Calculated properties

Calculations on CdZn12 (I4/mmm) with r²SCAN yield a magnetic moment per atom of 0.00 μ_B/atom.
With DFT-LDA, we obtain for RbBO2 (Fd-3m) an atomic volume of 10.3 Å³/atom. Experiment gives RbBO2 (R-3c) a volume of 16.12 Å³/atom (293 K, diffraction).
With r²SCAN, we obtain for Li4ScTaN4 (P2/m) a CBM effective mass of 0.67 m_e.
With r²SCAN, we obtain for LaCdSn2 (P4/mmm) a magnetic moment per atom of 0.00 μ_B/atom.
With Boltzmann equation in PET-MAD, on a structure that the potential relaxed and DFT didn't, we obtain for Sc2AlBO6 (P21/m) (temperature: 300) a directionally averaged lattice contribution to the thermal conductivity at 300 K (MLFF + BTE) of 12.06 W/(m K), a κph at 300 K along the most thermally conductive direction, from the BTE using a machine learning potential (MLP) of 21.26 W/(m K), a lowest principal lattice thermal conductivity (LTC) at 300 K from a phonon BTE calculation with a machine learning potential (MLP) of 6.19 W/(m K), a lattice thermal conductivity anisotropy ratio κ_max/κ_min at 300 K (BTE, machine-learned potential) of 3.43, an average isotopically pure lattice thermal conductivity at 300 K (BTE, machine-learning potential) of 12.12 W/(m K) and an average phonon linewidth as a percentage of frequency at 300 K from a BTE calculation with a machine learning potential (MLP) of 1.0 %.
Calculations on rutile SnO2 (P42/mnm) (temperature: 300) with r²SCAN yield a lattice contribution to the thermal conductivity at 300 K, maximized over direction (Boltzmann equation, r2SCAN functional) of 59.84 W/(m K), a lowest directional κL at 300 K (r2SCAN) of 39.24 W/(m K), a ratio of the largest to the smallest principal lattice thermal conductivity at 300 K calculated with r2SCAN of 1.5, an isotopically pure average lattice thermal conductivity at 300 K (r2SCAN, BTE) of 48.73 W/(m K), a mean phonon Γ/ω (r2SCAN, 300 K) of 0.7 % and an off-diagonal fraction κOD/κL at 300 K (BTE, r2SCAN) of 0.0 %.
Calculations on LaOF (F-43m) with G0W0 with the Bethe-Salpeter equation (from r2SCAN) yield a calculated optical energy gap from BSE on top of G0W0 of 6.92 eV, a lowest G₀W₀-BSE excitation energy at Q = 0 of 6.92 eV and a calculated binding energy of the exciton associated with the optical gap of 0.66 eV.
With r²SCAN, we obtain for KCu3Se2 (C2/m) a magnetic moment per atom of 0.00 μ_B/atom.